First-principles data

formula; symmetry; case; measured; theory; calculated E_g [eV]
trigonal Ni₂TeSe₃S₃; P31m; SL with (m, n) = (1, 1); -; HSE; 0.00
cubic Zn₂Si; Fm3̄m; -; -; GGA-PBEsol; 0.00
cubic NbC; -; -; band gap 0 eV (NaCl type, a metal, no gap); HSE; 0.00
Mn2Co2SiGe; P-3m1; 2 + 2 superlattice; -; PBEsol+DMFT; 0.00
monoclinic AgAuSnO₂; C2/c; -; -; WC; 0.62
tetragonal ordered Si₀.₅Ge₀.₅O₂; I4̄; SL with (m, n) = (3, 3); -; r2SCANh; 6.01
hexagonal ordered TiSe₀.₅S₀.₅; P6̄m2; SL with (m, n) = (1, 1); -; r²SCAN; 0.00
trigonal BaAt₂; P3̄m1; -; -; DD-r2SCANH; 4.90
monoclinic RbScSeS; Pm; SL with (m, n) = (1, 1); -; OFR2; 1.73
VIrNiSi3; R3m; -; -; HSE; 0.55
tetragonal BiTaO₄; I4₁/amd; -; BiTaO4 (P-1): band gap 3.06 eV (powder, UV-vis diffuse reflectance); HSE; 4.04
orthorhombic SnPbSb₂O₄ICl; Amm2; SL with (m, n) = (1, 1); -; rMGGAC; 2.22
WV2Re2Al; Imm2; 1 + 1 superlattice; -; HSE; 0.00
orthorhombic ScTiAu₂; Pmm2; SL with (m, n) = (1, 1); -; HSEsol; 0.00
tetragonal HfTiRhAu₃; P4mm; SL with (m, n) = (1, 1); -; r2SCAN+rVV10; 0.00
tetragonal CsAuSe₂; P4/mbm; -; -; sX-LDA; 1.41
Ca2Al2Ga2SnGe; Cmmm; 1 + 1 superlattice; -; WC; 0.00
monoclinic Ni₃Cu; C2/m; -; -; GGA-PBEsol; 0.00
orthorhombic Nb₅RuSiGe; Pmm2; SL with (m, n) = (1, 1); -; HSE; 0.00
orthorhombic TiAlRu; Pmmm; SL with (m, n) = (1, 1); -; rev-vdW-DF2; 0.00
rhombohedral ordered CuIn₀.₅Ga₀.₅O₂; R3̄m; SL with (m, n) = (1, 1); -; HSE; 1.88
MoPt2-type VNi₂; -; -; -; r²SCAN; 0.00
MgCdTe2; Pmmn; 2 + 2 superlattice; -; HSE; 0.00
chalcopyrite ZnSiP2; I-42d; -; band gap 2.07 eV (chalcopyrite, pseudodirect); HLE17; 2.34